DFT results

Task: estimate the GGA-PBEsol result for IrRh5Ni3 [P31m].
Answer: magnetic moment 0.17 Bohr magnetons per atom

Q: What does r²SCAN give for CoTi2 [I4/mmm] (4 GPa)?
A: The magnetic moment is 0.18 Bohr magnetons per atom.

Q: What does LDA (VWN) give for Sc2Ti3Ir [R-3m]?
A: The magnetic moment is 0.24 Bohr magnetons per atom.

Task: estimate the vdW-DF-cx result for PtCuPd4Fe2 [Cmmm].
Answer: magnetic moment 0.96 Bohr magnetons per atom

Q: What does HSE06 give for Cu2Ni3Co [P2/m]?
A: The magnetic moment is 0.81 Bohr magnetons per atom.

Q: What does PBEsol+SOC give for iron platinum (FePt) [P4/mmm] (in the unit cell of TaPt)?
A: The magnetic moment is 1.68 Bohr magnetons per atom.
As measured, unstrained FePt (P4/mmm) has a net moment of 1.7 μB/atom.

Task: estimate the LDA result for AuAg2MnS4 [I-42m] (under biaxial strain of +1% in the (001) plane).
Answer: magnetic moment 0.25 Bohr magnetons per atom

Task: estimate the PBEsol+SOC result for Fe2RuAl3 [P4/mmm].
Answer: magnetic moment 0.26 Bohr magnetons per atom

Task: estimate the N12 result for RhNiAg4 [Pmmm].
Answer: magnetic moment 0.08 Bohr magnetons per atom

Q: What does HSE06 give for B19 AuTi [Pmma]?
A: The magnetic moment is 0.65 Bohr magnetons per atom.

Q: What does HSE06 give for AgCoEr [Imma] (in the unit cell of ErCoZn)?
A: The magnetic moment is 1.44 Bohr magnetons per atom.

Q: What does r2SCAN+rVV10 give for copper metavanadate (CuV2O6) [P-1] (-1% [001] uniaxial strain)?
A: The magnetic moment is 0.11 Bohr magnetons per atom.

Q: What does MGGAC give for V2MnIr2Ru [I4mm]?
A: The magnetic moment is 1.09 Bohr magnetons per atom.

Task: estimate the GGA-PBEsol result for NiRuW2 [I4/mmm] (in the unit cell of W2RuPt).
Answer: magnetic moment 0.00 Bohr magnetons per atom

Task: estimate the r2SCAN+SOC result for Cr2La2O3Te2 [I4/mmm] (remark: not the ground state).
Answer: magnetic moment 0.89 Bohr magnetons per atom

Q: What does HSE06 give for VRbCl3 [P6_3/mmc] (remark: not the ground state; doubtful: the run may have ended in a false, metastable or unconverged electronic or spin state)?
A: The magnetic moment is 0.50 Bohr magnetons per atom.

Task: estimate the r²SCAN result for chromium diselenide (CrSe2) [R-3m].
Answer: magnetic moment 0.76 Bohr magnetons per atom

Task: estimate the HSE06 result for iron monoaluminide (FeAl) [Imma] (biaxially strained by +3% in the (001) plane, cell otherwise fixed) (remark: doubtful: it relaxed to a cell whose proportions differ from the given one's by over 8%).
Answer: magnetic moment 1.29 Bohr magnetons per atom

Task: estimate the PBEsol+U result for Cu2ZnMg2O5 [Imm2].
Answer: magnetic moment 0.20 Bohr magnetons per atom

Q: What does HSE06 give for Fe2Pd3Zn [P4/mmm]?
A: The magnetic moment is 1.24 Bohr magnetons per atom.

Task: estimate the optB88-vdW+U+SOC result for manganese telluride (MnTe) [Cmc2_1].
Answer: magnetic moment 0.00 Bohr magnetons per atom

Task: estimate the GGA-PBEsol result for TaCo2Ga [Fm-3m] (-3.6% biaxial strain in the (001) plane).
Answer: magnetic moment 0.28 Bohr magnetons per atom

Q: What does LDA+U give for PbCoRuO6 [P312] (4 GPa)?
A: The magnetic moment is 0.11 Bohr magnetons per atom.

Task: estimate the WC result for Zn4FeMn [P4/mmm].
Answer: magnetic moment 0.79 Bohr magnetons per atom

Q: What does AM05 give for AlFeMn2 [P4/mmm]?
A: The magnetic moment is 1.36 Bohr magnetons per atom.

Q: What does r²SCAN give for CoPdNi4 [F-43m] (remark: doubtful)?
A: The magnetic moment is 0.84 Bohr magnetons per atom.

Task: estimate the AM05+U+SOC result for MnRb2Cl4Br2 [I4/mmm] (in the unit cell of K2MnCl4Br2).
Answer: magnetic moment 0.34 Bohr magnetons per atom

Task: estimate the GGA-PBEsol result for ScMnAsO [P4/nmm] (-0.5% biaxial strain in the (001) plane).
Answer: magnetic moment 0.38 Bohr magnetons per atom

Task: estimate the HSE06 result for L12 MnPt3 [Pm-3m] (+1.6% biaxial strain in the (110) plane).
Answer: magnetic moment 1.28 Bohr magnetons per atom
In the lab, unstrained MnPt3 (Cu3Au type, Pm-3m) shows a saturation moment per atom of 1.03 μB (77 K).

Q: What does r2SCANh give for ReCaBr5Cl [P1] (in the unit cell of CaMnBr5Cl)?
A: The magnetic moment is 0.38 Bohr magnetons per atom.

Task: estimate the r2SCAN+rVV10 result for Cd2Mn2SeTe3 [P3m1] (remark: not the ground state).
Answer: magnetic moment 1.25 Bohr magnetons per atom

Q: What does GGA-PBEsol give for GaMn3 [Fm-3m]?
A: The magnetic moment is 0.01 Bohr magnetons per atom.
As measured, GaMn3 (cubic D0_3, Fm-3m) has a saturation moment per atom of 0.133 μB (film, 300 K, on V-buffered MgO, possible atomic disorder).